formula & symmetry & case & theory & remark & result & experiment \\
\hline
monoclinic zirconia & - & scandium at the zirconium position & the study of a defect (r2SCAN, against HSE06's band edges, with one trapped carrier's self-interaction removed) & - & energy of formation of the defect with the Fermi energy at the gap centre, in the growth limit that favours it -0.03 eV & - \\
Ba2YPaO6 & Fm-3m & - & HSE06 & - & calculated E$_g$ (direct) 5.56 eV; calculated SOC-corrected band gap 5.22 eV & - \\
monoclinic Ca$_2$CdSe$_3$ & Cc & - & r2SCAN+rVV10 & - & mass per unit volume 3.65 g/cm^3; ΔE vs. competing phases 252 meV per atom; cohesive energy E$_c$ 3.86 eV per atom & - \\
monoclinic Sr$_8$Bi$_{11}$AsO$_{38}$ & P2 & - & r2SCANh & - & ΔE$_f$ -1.58 eV per atom & - \\
orthorhombic TlSnBr$_2$F & Imm2 & - & HSE06+D3 & - & calculated E$_g$ (direct) 3.75 eV; calculated SOC-corrected band gap 3.36 eV; mass per unit volume 6.11 g/cm^3; ΔE vs. competing phases 42 meV per atom & - \\
Ca3HoPd4 & P4/mmm & - & r2SCAN & 4f moments left out & magnetic moment per atom 0.00 μB per atom & - \\
rhombohedral Au$_8$Sc$_7$TiS$_{16}$ & R$\bar{3}$m & - & r2SCANh & - & mass per unit volume 5.65 g/cm^3; ΔE vs. competing phases 28 meV per atom & - \\
orthorhombic Re$_3$B & Cmcm & - & r2SCAN & - & ΔE$_f$ -0.22 eV per atom & - \\
tetragonal Nb$_5$Te$_4$ & I4/m & - & r2SCAN & - & cell volume per atom 22.2 Å³/atom & volume 21.63 Å³/atom (diffraction) \\
hexagonal RaSi$_4$O$_9$ & P$\bar{6}$c2 & - & r2SCAN & - & ΔE$_f$ -3.08 eV per atom & - \\
orthorhombic VCo$_{47}$Ga$_{16}$ & Fmm2 & - & r2SCAN & - & maximum local magnetic moment 1.85 Bohr magnetons; magnetization 1.24 T; Fermi-level spin polarization magnitude 63 %; energy of the lowest non-ferromagnetic order relative to the ferromagnetic state 31 meV per magnetic atom & - \\
hexagonal Mg$_6$Cu$_2$In & P$\bar{6}$2m & (10$\bar{1}$1) surface & r2SCAN & - & workfunction 3.64 eV & - \\
Bi8CuAl7(BO3)16 & P1 & (01-1) surface & r2SCAN & perhaps lowered by a distortion & E$_{surf}$ 0.89 J m-2 & - \\
triclinic Bi$_4$Ta$_2$O$_{11}$ & P$\bar{1}$ & - & r2SCAN & - & magnetic moment per atom 0.00 μB per atom & - \\
triclinic La$_{11}$V$_4$O$_{26}$ & P$\bar{1}$ & (010) surface & r2SCAN & - & E$_{ads}$ of H$_2$O (r2SCAN) -0.91 eV & - \\
rock-salt zirconium carbide & - & - & r2SCAN+rVV10 & - & cell volume per atom 13.0 Å³/atom & volume 12.98 Å³/atom (298 K, diffraction) \\